First-principles data

| Compound | Symmetry | Case | Theory | Remark | Result | observed |
|---|---|---|---|---|---|---|
| Fe3As | P63/mmc | - | DFT-r2SCAN | - | bulk modulus 139 GPa | - |
| monoclinic C₅H₅ClIN | P2₁/m, monoclinic | -2.25% uniaxial strain parallel to [001] | rev-vdW-DF2 | - | calculated band gap 1.99 eV | - |
| cubic rubidium tantalum bromide (Rb₂TaBr₆) | Fm-3m, cubic | in the Cs₂TaBr₆ lattice | WC | - | bulk modulus 10 GPa | - |
| rhombohedral P₂S₂Se | R-3m, rhombohedral | - | rev-vdW-DF2 | - | electron effective mass 0.13 electron masses | - |
| trigonal In₂Al₄As₃P₃ | P3m1, trigonal | - | PET-OMAD-S+D3(BJ) (machine-learned potential) | - | volume 22.6 Å³ per atom | - |
| trigonal AlGa₃AsSb₃ | P3m1, trigonal | -2% (0001) biaxial strain | DFT-r2SCAN | - | lattice constant a 4.170 Å; lattice constant c 14.15 Å; density 5.270 g/cm³; mean distance to the nearest neighbour 2.557 Å; shortest distance from Sb to its first shell of neighbours 2.594 Å; longest distance from Sb to its first shell of neighbours 2.671 Å | - |
| BeAg2TiTe4 | Ama2 | - | DFT-HSE06 | - | calculated smallest direct gap 1.174 eV | - |
| rhombohedral manganese tin selenide (Mn₃Sn₂Se₂) | R-3m, rhombohedral | (0001)-layered antiferromagnetic order | DFT-HSE06 | - | magnetic moment 0.00 μB per atom | - |
| Ag3PSe4 | Pmn21 | +0.8% biaxial strain in the (100) plane | DFT-PBEsol | - | volume 23.5 Å³ per atom | - |
| orthorhombic Mn₂IrCo₂AuAl₂ | Imma, orthorhombic | - | DFT-PBEsol | - | formation energy -0.29 eV per atom | - |
| Ge2H6O2Se | Cmcm | on the lattice of Ge2H6O2S | HSE06+BSE | - | binding energy of the lowest direct exciton 1.151 eV; energy of the lowest bright exciton 2.723 eV; refractive index at 589 nm with excitons 2.111 | - |
| orthorhombic intermetallic Co₄Pd₃Ni | Immm, orthorhombic | - | DFT-r2SCAN | - | lattice constant a 3.640 Å; lattice constant b 3.770 Å; lattice constant c 14.61 Å; density 10.16 g/cm³; mean distance to the nearest neighbour 2.521 Å | - |
| monoclinic hafnium vanadium selenide (Hf₂VSe₆) | C2/m, monoclinic | - | rev-vdW-DF2 | - | formation energy -1.08 eV per atom | - |
| tetragonal NiZnC₄N₄ | P4₂/mcm, tetragonal | P = 3 GPa | DFT-r2SCAN | - | lattice constant a 4.823 Å; lattice constant c 13.86 Å; density 2.350 g/cm³; mean distance to the nearest neighbour 1.300 Å | NiZnC4N4 (P42/mcm) at ambient pressure: a = 5.263, c = 12.987 Å (single crystal, 300 K, single-crystal X-ray diffraction) |
| orthorhombic GeS | Imm2, orthorhombic | - | DFT (LDA) | doubtful: it includes the strain energy of another functional's geometry | formation energy -0.30 eV per atom | GeS (Pnma): formation enthalpy -69 kJ/mol, or -0.358 eV/atom (298 K) |
| trigonal potassium sodium chloride (KNa₂Cl₃) | P-3m1, trigonal | - | PBEsol0 | - | calculated band gap 7.08 eV | - |
| β-HgS | F-43m, cubic | +1.2% uniaxial strain parallel to [110] | DFT-PBEsol | - | reflectance at 589 nm 30.28 %; refractive index at 589 nm 3.159; extinction coefficient at 589 nm 0.908; refractive index at 193 nm 2.088; extinction coefficient at 193 nm 1.231 | unstrained HgS (F-43m): refractive index 3.37 (at 589 nm, cation coordination 4, mean if anisotropic) |
| triclinic C₁₂H₃₆Cl₁₂O₆S₆Tc₃ | P-1, triclinic | P = 3 GPa | r2SCAN+rVV10 | - | volume 11.3 Å³ per atom | - |
| monoclinic nickel vanadium oxide (NiVO₄) | C2/m, monoclinic | - | DFT-r2SCAN | - | formation energy -1.86 eV per atom | - |
| rhombohedral AgBiSe₂ | R-3m, rhombohedral | - | DFT-PBEsol | - | median energy of the optical transitions 2.119 eV | - |
| orthorhombic hafnium zirconium vanadium nitride (Hf₂ZrVN₄) | Pmmm, orthorhombic | in the Hf₂ZrTiN₄ lattice | PET-OMat-S (machine-learned potential) | - | shear modulus (Hill average) 121.3 GPa; Young's modulus (Hill average) 310.1 GPa; Poisson's ratio (Hill average) 0.279; longitudinal speed of sound in a polycrystal 6.229 km/s; transverse speed of sound in a polycrystal 3.451 km/s; elastic Debye temperature 509.8 K | - |
| Rb2Cu2STe | Amm2 | - | EV93 | - | calculated band gap 1.72 eV | - |
| orthorhombic hafnium vanadium nitride (HfV₂N₂) | Immm, orthorhombic | in the HfTi₂N₂ lattice | DFT-r2SCAN | - | density of states within about 0.2 eV of the Fermi level 0.760 states/eV per atom; shear modulus (Hill average) 88.24 GPa; Young's modulus (Hill average) 224.2 GPa; Poisson's ratio (Hill average) 0.271; longitudinal speed of sound in a polycrystal 5.805 km/s; transverse speed of sound in a polycrystal 3.256 km/s | - |
| rhombohedral potassium ytterbium oxide (KYbO₂) | R-3m, rhombohedral | in the RbYbO₂ lattice | DFT-HSE06 | - | mean distance to the nearest neighbour 2.421 Å; mean distance from the K site to its 6 nearest neighbours 2.875 Å | - |
| NbMn8Ni3 | P3m1 | - | DFT-r2SCAN | doubtful | formation energy 0.22 eV per atom | - |
| tetragonal rubidium strontium cadmium phosphide (Rb₂SrCdP₂) | P-4m2, tetragonal | - | DFT-HSE06 | - | density 3.778 g/cm³; mean distance to the nearest neighbour 3.108 Å; lattice constant a 4.875 Å; lattice constant c 8.007 Å; mean distance from the P site to its 4 nearest neighbours 2.900 Å | - |
| trigonal intermetallic Fe₇Co₂ | P-3m1, trigonal | - | PET-OMat-S (machine-learned potential) | - | formation energy -0.03 eV per atom | - |
| CsCrSO6 | P312 | - | mBEEF | - | electron effective mass 1.97 electron masses | - |
| cubic mercury selenide (HgSe) | I-43m, cubic | - | TASK | - | median energy of the optical transitions 2.875 eV | - |
| TiMnPdCd | Pmmm | +1.5% biaxial strain in the (010) plane | DFT-PBEsol | doubtful | longest distance from Ti to its first shell of neighbours 2.921 Å; strain normal to the (010) plane -1.761 % | - |
| monoclinic Rb₂KI₃Br₆ | C2/m, monoclinic | - | DFT-r2SCAN | - | electron effective mass 0.90 electron masses | - |
| C12H24N2S2 | P-1 | at 4.5 GPa | r2SCAN+D3(BJ) | - | hole mass (harmonic mean over directions) 5.053 m_e | - |